Calculated properties

compound  symmetry  system  observed  theory  volume [Å³ per atom]
FeCoB2  Pmn2_1, #31  -  -  DFT (r2SCAN)  7.8
Cs2LiBiI6  P4/mmm  -  -  DFT (PBE)  47.5
WTaSTe3  P3m1, #156  at 6 GPa  -  rev-vdW-DF2  21.6
Ca3Cu7NiSn4  P6_3mc, #186  -  -  DFT (PBE)  18.6
HfGe2SiO8  P3, #143  -1.2% biaxial strain in the (0001) plane  -  CHGNet 0.3.0 (machine-learned potential)  19.0
CaLaAl2O6  Fm-3m, #225  -  -  MACE-MPA-0 (machine-learned potential)  10.9
YLuO3  P3m1, #156  -3% biaxial strain in the (0001) plane  -  CHGNet 0.3.0 (machine-learned potential)  13.0
TaNbAsP  Imm2, #44  -  -  LAK  17.1
Pb3Si3C4Ge2  P3m1, #156  at 20 GPa  -  DFT (PBE)  15.1
PbFCl-type BiOBr  -  +1.6% biaxial strain in the (001) plane  unstrained BiOBr (P4/nmm): volume 20.64 Å³/atom (diffraction)  MACE-MPA-0+D3(BJ) (machine-learned potential)  20.8
CsPbIClBr  Pmmm, #47  -  -  PET-MAD-S 1.6 (machine-learned potential)  42.9
YScN2  P2/m, #10  -  -  PET-OMat-S (machine-learned potential)  13.2
Pb2HfTiO6  P4mm  +1.5% biaxial strain in the (001) plane  -  DFT (LDA)  13.1
Li3In2  R-3m, #166  -  volume 19.18 Å³/atom (diffraction)  PET-MAD-S 1.6 (machine-learned potential)  18.9
WTi3S3Se5  Pm, #6  -  -  PBE+D3(BJ)  19.7
beta-Si3N4  P63/m  at 9 GPa  Si3N4 (P63/m) at ambient pressure: volume 10.40 Å³/atom (295 K, diffraction)  PBE+D3(BJ)  10.2
ZrTiSi2  Pmn2_1, #31  -2.4% biaxial strain in the (001) plane  -  DFT (PBE)  15.8
Y2NP  R-3m, #166  +1.6% uniaxial strain along [1-100]  -  PET-OMAD-S (machine-learned potential)  18.0
RbO3Cl  P2_1/m, #11  -  RbO3Cl (R3m): volume 17.51 Å³/atom (diffraction)  DFT (PBEsol)  19.3
Cd5Hg5S2Se8  Cm  -  -  PET-MAD-S 1.6 (machine-learned potential)  28.6
Sr2FeI6  Fm-3m  at 6 GPa  -  PET-OMat-S (machine-learned potential)  30.1
MoCo2  Fd-3m  -  -  DFT (PBEsol)  11.7
cubic TaN  -  -  TaN (P6/mmm): volume 11.28 Å³/atom (diffraction)  LAK  10.9
InScO3  C2/m  +2% biaxial strain in the (010) plane  -  DFT (PBE)  13.4